LuFe₂O₄ [R-3m, #166], spins antiparallel between neighbouring (10-10) planes by optB88-vdW -> magnetization M 0.00 μB per atom; vs experiment: LuFe2O4 (R-3m): net moment = 0.414 μB/atom (a saturated moment, from the magnetisation)
carborundum (SiC) [R-3m, #166] by PET-MAD-S 1.6 (machine-learned potential) -> C44 97.69 GPa
lead zirconate titanate 50/50 (Pb₂ZrTiO₆) [P4mm, #99] by MACE-MPA-0 (machine-learned potential) (remark: doubtful: it relaxed to a cell whose proportions differ from the given one's by over 8%) -> structural energy difference relative to the Pmm2 form -6.42 meV atom⁻¹
tetrairon mononitride (Fe₄N) [Pm-3m, #221], under uniaxial strain of +1% in the [001] direction by rSCAN (remark: doubtful) -> total energy per atom referenced to zero strain 0.860 meV atom⁻¹, axial stress under uniaxial loading (tensile positive) 2.261 GPa
cubic double perovskite Sr₂AlSbO₆ by GGA-PBE (remark: doubtful) -> hole conductivity effective mass (directional harmonic mean) 0.968 m_0
SnGeSi₂O₈ [P1, #1] by GGA-PBEsol -> average electron effective mass 0.62 m_0
cubic titanium(IV) oxide [Fm-3m, #225] by GGA-PBE -> lowest zone-centre optic mode frequency (negative when imaginary) -93.51 cm⁻¹
VNbO₄ [Cmmm, #65], +3.6% biaxial strain parallel to (001) by r²SCAN -> density of states within about 0.2 eV of the Fermi energy 0.375 states/eV per atom, spin polarization near the Fermi level 73.78 %, maximum local spin moment 1.549 μB
cubic BaMoO₃, +2% biaxial strain parallel to (110) by TPSS (remark: doubtful: the k-mesh, or the interpolation on it, may be too coarse) -> density of states within about 0.2 eV of the Fermi energy 0.389 states/eV per atom
pentlandite nonacobalt octasulfide, under uniaxial strain of -1% in the [001] direction by LAK -> density of states within about 0.4 eV of the Fermi energy 0.424 states/eV per atom
cubic lanthanum titanium trioxide [Pm-3m, #221], +2.4% biaxial strain parallel to (001) by optB88-vdW -> density of states within about 0.2 eV of the Fermi energy 0.453 states/eV per atom, mean biaxial stress (tension positive) 7.590 GPa
Ge₂SSe [R-3m, #166], under an applied pressure of 2 GPa by GGA-PBE -> atomic volume 20.6 Å^3/atom
perovskite potassium zinc trifluoride, uniaxial [001] strain of +2%, laterally clamped by GGA-PBE -> average electron effective mass 0.45 m_0
PdCoNi₆ [R-3m, #166], under an applied pressure of 20 GPa by GGA-PBEsol -> atomic volume 10.3 Å^3/atom
LaFe3Si2 [P6/mmm], spins ferromagnetic by GGA-PBE -> magnetization M 0.58 μB per atom
wurtzite magnesium telluride, -4.5% biaxial strain parallel to (0001) by HSE06@PBE -> theoretical bandgap 3.12 eV; vs experiment: unstrained MgTe (β, wurtzite, P63mc): band gap = 3.49 eV (direct)